## In3GaP4 [Cm], (010) surface, 6.1 Å film
DFT-r2SCAN results
surface energy γ: 0.78 J/m2

## cubic BaSnO3 [Pm-3m]
r2SCAN+D3(BJ) results
longitudinal wave velocity of the polycrystalline aggregate: 6.568 km s⁻¹
shear sound speed (polycrystalline): 3.860 km s⁻¹
θD^el: 528.7 K
observed: longitudinal speed of sound 6373 m/s, or 6.373 km/s (cubic, ceramic, ultrasonic pulse-echo), transverse speed of sound 3.81 km/s (at 95% of the theoretical density, at room temperature, by ultrasonic pulse-echo, on a sintered polycrystal), Debye temperature 522 K (polycrystal, 95% dense, from elastic constants, ultrasonic pulse-echo sound speeds)

## NiPtAg6Cu8 [Pm]
PW91 results
remark: doubtful: it includes the strain energy of another functional's geometry
ΔH_mix relative to PtAg3Cu4 (R3m) and NiAg3Cu4 (R3m): -7.812 meV/atom

## AgIn [P3m1], (11-20) surface, 4.9 Å film
optB88-vdW results
density of electronic states g(E) within roughly 0.2 eV on either side of the Fermi level: 0.473 states/eV per atom

## Fe2Ni [P-3m1], (10-10) surface, 3.5 Å film
PET-OMat-S (machine-learned potential) results
surface energy γ: 2.29 J/m2

## MgIn2Se4 [R-3m]
MACE-MPA-0+D3(BJ) (machine-learned potential) results
atomic volume: 27.3 Å^3/atom

## SnGe [Fmmm], zinc incorporated on the germanium sublattice, under +3% of biaxial strain in the (001) plane, 6.25% Zn
DFT (LDA) results
remark: doubtful
density of electronic states g(E) within roughly 0.4 eV on either side of the Fermi level: 0.456 states/eV per atom

## La4BiSb [I4mm], neutral bismuth-site vacancy, 30-atom cell, from the pure elements
DFT-PBE results
E_form: 3.73 eV

## ZrO2, (100)-oriented film, about 7 Å thick, with Se for the outermost O
DFT-PBEsol results
calculated band gap Eg: 0.00 eV

## TlBi [F-43m], (110) surface, 12.4 Å film
SevenNet-l3i5 (machine-learned potential) results
surface energy γ: 0.18 J/m2

## TiTaSi4 [C2/m], (110) surface, 3.4 Å film
DFT-r2SCAN results
density of electronic states g(E) within roughly 0.2 eV on either side of the Fermi level: 0.725 states/eV per atom

## InSbTe3 [C2/m], ultrathin sheet, 1 layer
PBE+D3(BJ) results
formation energy from the elements: -0.10 eV per atom

## hcp Tc [P63/mmc], (10-10) surface, 14.1 Å film
DFT-PBEsol results
remark: doubtful
density of electronic states g(E) within roughly 0.2 eV on either side of the Fermi level: 1.046 states/eV per atom

## Sc3AlIn2N6 [Pmm2]
DFT (LDA) results
remark: doubtful: it includes the strain energy of another functional's geometry
formation energy from the elements: -1.31 eV per atom

## GaAlO3 [R3c], (11-20) surface, 7.4 Å film
HSE06@PBE results
calculated smallest direct gap: 3.788 eV
observed: GaAlO3 (alloy, R-3c): band gap 6.45 eV (film, XPS energy-loss onset)

## 21R-SiC [R3m], boron incorporated on the carbon sublattice (site 5 of 7), 14.3% B
DFT-PBE results
lattice parameter along the a axis: 3.102 Å
c lattice constant: 54.37 Å
average bond length at the dopant site (4 nearest neighbors): 2.015 Å
relative change in volume per atom: 2.898 %

## BiInSe3 [P21/m], sheet, 1 layer
PBE+D3 results
ionization potential: 5.77 eV

## MgCdTe2 [I-42d], (110) surface, 9.1 Å film
optB88-vdW results
electron affinity: 3.58 eV

## TaNbP2 [Cm]
SevenNet-l3i5 (machine-learned potential) results
compression modulus: 202 GPa

## rutile MgF2 [P42/mnm], neutral Mg vacancy, 24-atom cell
PBE+D3(BJ) results
net spin magnetic moment per cell: 2 Bohr magnetons
maximum spin magnetic moment on a single atom: 0.377 Bohr magnetons

## InAl3P4 [P3m1], neutral indium-site vacancy, 32-atom cell
DFT (LDA) results
remark: doubtful: the moment doesn't fit the electron count, so bands are partly filled on this k-mesh
calculated largest spacing between adjacent energy levels near the Fermi level: 1.045 eV
calculated energy of the lowest unoccupied state relative to the highest occupied state: 0.000 eV

## GeSi3O8 [Cmmm], neutral Si vacancy (site 2 of 2), 24-atom cell, from the pure elements
DFT (LDA) results
remark: doubtful: it includes the strain energy of another functional's geometry
E_form: 14.91 eV

## Pd, (001) surface, 9.8 Å film
DFT-PBE results
vacuum work function: 5.12 eV
observed: Pd (Fm-3m): work function 5.22 eV (polycrystal, photoelectric effect)

## monoclinic HfO2 [P21/c], (010) surface, 10.3 Å film
DFT-PBE results
electron affinity: 1.87 eV
observed: HfO2 (phase not stated): electron affinity 2.5 eV

## romarchite (SnO), ultrathin sheet, 4 layers
PBE+rVV10L results
electron affinity: 4.02 eV
observed: SnO (P4/nmm): electron affinity 3.8 eV (printed film about 4 nm thick, UPS)

## WGeSi [C2/m]
PET-OMAD-S (machine-learned potential) results
remark: without LO-TO splitting
highest phonon wavenumber at q = 0 (without LO–TO splitting): 392 cm-1

## Ta2O5 [Cmmm], tin incorporated on the tantalum sublattice, 1 in 8
DFT-PBEsol results
lattice parameter along the a axis: 3.861 Å
unit cell dimension b: 13.08 Å
c lattice constant: 3.876 Å
average bond length at the dopant site (6 nearest neighbors): 2.054 Å
relative change in volume per atom: 1.162 %

## Re3Al [Cmcm], C substituting for Al, 1 in 6
DFT-r2SCAN results
ΔE_sub: 2.95 eV

## Li2ZrF6 [P-31m], neutral Li vacancy, 27-atom cell
DFT-PBEsol results
net spin magnetic moment per cell: 0.999 Bohr magnetons
maximum spin magnetic moment on a single atom: 0.082 Bohr magnetons

## GaAl3B2As5P [Cm]
DFT-PBE results
crystallographic density Dx: 4.087 g/cm^3
average nearest-neighbor distance ⟨dNN⟩: 2.242 Å
lattice parameter along the a axis: 14.25 Å
unit cell dimension b: 3.752 Å
c lattice constant: 9.092 Å
conventional-cell β: 105.0 degrees

## h-MgO [P63/mmc], (11-20) surface, 7.0 Å film
HSE06@PBE results
calculated smallest direct gap: 4.532 eV
observed: bulk MgO (Fm-3m): band gap 7.6 eV

## Zr2OsCu [P4/mmm], neutral zirconium-on-copper antisite defect, 32-atom cell
DFT-PBE results
average nearest-neighbor outward relaxation at the defect site: 0.054 Å
maximum host-atom displacement: 0.054 Å